DFT results

Crystal; Space group; System; Functional; Volume [Å³ per atom]; experiment
InAl4SbAs4; Imm2; -; PBEsol; 25; -
BeCdSi2As4; I-4; uniaxially strained by -1.5% along [001]; PET-OMAD-S (machine-learned potential); 21; -
RbAcS2; P63/mmc; -; r2SCAN+D4; 33; -
Ni2Ga2Al; P-3m1; +0.5% biaxial strain in the (0001) plane; HSE06; 14; -
Ba4PdPt3Te4; C2; -; PBEsol; 28; -
ZrTa2AlC2; P6_3mc; -; PBEsol; 14; -
Pb3SnO6; R-3; -; LDA; 14; -
TiRhCuGa; F-43m; (111) plane strained biaxially by -1.2%; rMS-RPBEl; 14; -
A15 Mo3Ga; Pm-3n; -; SCAN; 15; volume 15.06 Å³/atom (30 K, diffraction)
PbSi5; C2/m; (001) plane strained biaxially by +2.4%; r2SCAN; 24; -
AgSO4; P-1; +3% biaxial strain in the (010) plane; r2SCAN; 14; -
TaNbPt4Al6; I4/mmm; -; r2SCAN; 15; -
PdAgNiSn2; P3m1; -; SevenNet-0 (machine-learned potential); 19; -
Hg3BeSeTe3; Pmm2; -; HSE06; 30; -
Pb2AlTaO6; Fm-3m; (001) plane strained biaxially by -1%; WC; 12; -
GeSc2Te4; R-3m; (0001) plane strained biaxially by +1.5%; rVV10; 31; -